Computed values

tetragonal Ta2YSi2 (#139) by DFT-r2SCAN → calculated E_g (with SOC) 0.00 eV
1T'-WTe2 (#11) by DFT-HSE06 → calculated E_g (with SOC) 0.00 eV; vs experiment: WTe2 (Pmn21): band gap 0.07 eV (nanostructure, 1 layer, micro-focus laser ARPES at 30-40 K)
hexagonal Ir3CaB2 (#191) by DFT-r2SCAN → calculated E_g (with SOC) 0.00 eV
hexagonal AuNaTe (#194) by DFT-HSE06 → calculated E_g (with SOC) 0.00 eV
Tl2Cu2SeS3 (C2) by DFT-HSE06 → calculated E_g (with SOC) 0.00 eV
monoclinic Mo6MgTe6 (#12) by r2SCAN+rVV10 → calculated E_g (with SOC) 0.00 eV
Sn2Se2S (Immm) by r2SCAN+rVV10 → calculated E_g (with SOC) 0.00 eV
tetragonal ordered CaPd2Sb0.5As1.5 (#115) by DFT-HSE06 → calculated E_g (with SOC) 0.00 eV
orthorhombic SnTi2Zr (#63) by DFT-r2SCAN → calculated E_g (with SOC) 0.00 eV
monoclinic PuCu2K3Cl9 (#12) by r2SCAN+U+rVV10 → calculated E_g (with SOC) 0.00 eV
rhombohedral Rh4Hf3 (#148) by DFT-r2SCAN → calculated E_g (with SOC) 0.00 eV
Ca2AuBi (P4/mmm) by r2SCAN+rVV10 → calculated E_g (with SOC) 0.00 eV
tetragonal CuMnHf4 (#123) by DFT-r2SCAN → calculated E_g (with SOC) 0.00 eV
Ba2CaAg3Sn4 (P-4m2) by DFT-r2SCAN → calculated E_g (with SOC) 0.00 eV
hexagonal Sn2Ga3RhSc3 (#189) by DFT-r2SCAN → calculated E_g (with SOC) 0.00 eV
tetragonal Au8Rh (#139) by DFT-r2SCAN → calculated E_g (with SOC) 0.00 eV
orthorhombic Sn3TeS2 (#71) by DFT-HSE06 → calculated E_g (with SOC) 0.10 eV
HfZr2TiCu2 (P4mm) by DFT-r2SCAN → calculated E_g (with SOC) 0.00 eV
YAuGe (Imm2) by DFT-r2SCAN → calculated E_g (with SOC) 0.00 eV; vs experiment: YAuGe (P63mc): band gap 0 eV (a metal, no gap)
tetragonal Sn4ZnPt3Sr2 (#115) by DFT-r2SCAN → calculated E_g (with SOC) 0.00 eV
orthorhombic ordered Ta0.5Nb0.5Pd2 (#47) by DFT-r2SCAN → calculated E_g (with SOC) 0.00 eV
orthorhombic UHg3Br6 (#58) by r2SCAN+rVV10 → calculated E_g (with SOC) 0.15 eV
Ni3Ir2 (R-3m) by DFT-r2SCAN → calculated E_g (with SOC) 0.00 eV
tetragonal Ga3Au4Y2Ge (#115) by DFT-r2SCAN → calculated E_g (with SOC) 0.00 eV